Formula; Symmetry; Case; experiment; Method; Remark; Average volume per atom [Å^3/atom]
Mn8Ge; I4/mmm, No. 139; +1.6% biaxial strain parallel to (001); -; PET-OMat-S (machine-learned potential); -; 11
AlPt4Mg3; I4/mmm, No. 139; -; -; PET-MAD-S 1.6 (machine-learned potential); -; 15
Mg2Sn3Se2Te3; Immm, No. 71; -0.75% biaxial strain parallel to (001); -; DFT (PBEsol); -; 27
Ni8N; Fm-3m, No. 225; -; -; MACE-MPA-0 (machine-learned potential); -; 10
MoP2 (molybdenum diphosphide); Cmc2_1, No. 36; -0.8% biaxial strain parallel to (001); -; HSE06 hybrid DFT; -; 14
Be3Cd5S7Te; Cm, No. 8; -; -; HSE06 hybrid DFT; -; 22
MnNi5Ga6; Immm; -; -; DFT (PBEsol); not the ground state; 12
PdSiTe; Pca21; +2% biaxial strain in the (100) plane; -; DFT (PBEsol); -; 20
OsO4 (osmium(VIII) oxide); I-42m, No. 121; external pressure of 2 GPa; OsO4 (C2) at ambient pressure: volume 16.43 Å³/atom (diffraction); PET-OMat-S+D3(BJ) (machine-learned potential); -; 15
Ni7Co; Fm-3m, No. 225; -1.5% biaxial strain parallel to (001); -; DFT-LDA; -; 10
TbNaO2; R-3m, No. 166; -; -; DFT (PBEsol); -; 14
SnPbLi2; F-43m, No. 216; -; -; DFT-LDA; -; 23
ThSi2-type yttrium disilicide; I4_1/amd, No. 141; +3.6% biaxial strain parallel to (001); unstrained YSi2 (P6/mmm): volume 17.71 Å³/atom (diffraction); HSE06 hybrid DFT; -; 19
BaSrMg2Si2; P4mm; -2.4% uniaxial strain along [100]; -; MACE-MPA-0 (machine-learned potential); -; 27
Hf4BC3; Pm-3m, No. 221; under uniaxial strain of +2.4% in the [111] direction; -; DFT-LDA; -; 12
C12H7NO3; P-1, No. 2; external pressure of 2 GPa; C12H7NO3 (P-1) at ambient pressure: volume 10.20 Å³/atom (293 K, diffraction); r²SCAN+D3(BJ); -; 9
ZnCuV2; Ama2, No. 40; -; -; DFT (PBEsol); -; 13
VNbLaSi2C; P4/mmm, No. 123; external pressure of 15 GPa; -; DFT (PBEsol); -; 15
GaPd6Zr; Cmmm, No. 65; Cmmm-ordered; -; PET-OMat-S (machine-learned potential); -; 16
CH3N3O2S; P-1; +1% uniaxial strain along [001]; unstrained CH3N3O2S (P-1): volume 11.45 Å³/atom (120 K, diffraction); r²SCAN+rVV10; -; 11
Au3SrBa; Amm2, No. 38; -; -; DFT (PBEsol); -; 28
Sc2Ag2Cu2CdIn; P-4m2; -; -; DFT-LDA; -; 17
Sc4GeTe3; Pm-3m, No. 221; -; -; DFT (PBEsol); -; 23
Pt3NiSi8; Pm-3m, No. 221; +1.2% biaxial strain parallel to (110); -; AM05; -; 15
Ag5Si; Amm2, No. 38; under uniaxial strain of +2% in the [100] direction; -; SCC-DFTB (tight binding); -; 19
HgZn5Se3Te3; P3m1, No. 156; external pressure of 1.5 GPa; -; r2SCAN meta-GGA; -; 26
Sc3GeN2; P6_3/mmc, No. 194; -; -; DFT (PBEsol); -; 14
Al5Ta; R32, No. 155; -; -; r2SCAN meta-GGA; -; 16
Ti3Ni5Al4; Pmm2; -; -; MACE-MPA-0 (machine-learned potential); doubtful: it relaxed to a cell whose proportions differ from the given one's by over 8%; 13
TlCs2Cl5; I4mm, No. 107; under uniaxial strain of +1.5% in the [110] direction; unstrained TlCs2Cl5 (Pnma): volume 32.49 Å³/atom (diffraction); r2SCAN meta-GGA; -; 37
GeSnC; P2/c, No. 13; -; -; r2SCAN meta-GGA; -; 20
C4H6N2S3; P2_1/c, No. 14; -; volume 12.83 Å³/atom (295 K, diffraction); HSE06+D3; -; 13